Q: What does DFT (PBEsol) give for a sheet of WSSe?
A: The electron affinity is 3.68 eV.

Task: estimate the PBE+D3(BJ) result for trigonal ordered Ga₀.₅Al₀.₅P(11-20) [P3m1, No. 156] (thickness t = 5.8 Å).
Answer: electron affinity 4.48 eV

Task: estimate the PBE+D3 result for the (10-10) surface of layered hexagonal AlN [P63/mmc] (8.6 Å film).
Answer: electron affinity 3.01 eV
In the lab, AlN (wurtzite, P63mc) shows an electron affinity of 1.9 eV (298 K).

Q: What does DFT (PBEsol) give for the (11-20) surface of GaAlSb2 [R3m] (8.7 Å film)?
A: The electron affinity is 4.13 eV.

Q: What does DFT (PBE) give for a two-dimensional structure of rhombohedral BiSbSe₃ [R3m, No. 160] (2L) (remark: doubtful)?
A: The electron affinity is 5.04 eV.

Q: What does HSE06 hybrid DFT give for a two-dimensional structure of tetragonal O₂PbSn [P4mm, No. 99] (3L) (remark: doubtful)?
A: The electron affinity is 5.70 eV.

Task: estimate the DFT (PBE) result for a two-dimensional structure of orthorhombic ordered W₀.₅Mo₀.₅O₃ [Pmn2₁, No. 31] (2L).
Answer: electron affinity 7.64 eV

Q: What does optB88-vdW give for tetragonal O₆SnSr₂Ti(100) [P4/mbm, No. 127] (thickness t = 8.5 Å)?
A: The electron affinity is 3.91 eV.

Q: What does DFT (PBE) give for orthorhombic BiISe(010) [Pnma, No. 62] (thickness t = 8.4 Å)?
A: The electron affinity is 3.82 eV.
In the lab, BiISe (Pnma) shows an electron affinity of 4.1 eV (film, UPS ionisation energy minus the measured optical gap).

Task: estimate the revPBE result for a two-dimensional structure of ordered Cd₀.₅Mg₀.₂₅Zn₀.₂₅Cl₂.
Answer: electron affinity 3.64 eV

Q: What does DFT (PBE) give for a two-dimensional structure of Ge₃H?
A: The electron affinity is 4.29 eV.

Q: What does optB88-vdW give for a two-dimensional structure of monoclinic ordered W₀.₅Mo₀.₅Se₂ [C2/m, No. 12] (3L)?
A: The electron affinity is 4.21 eV.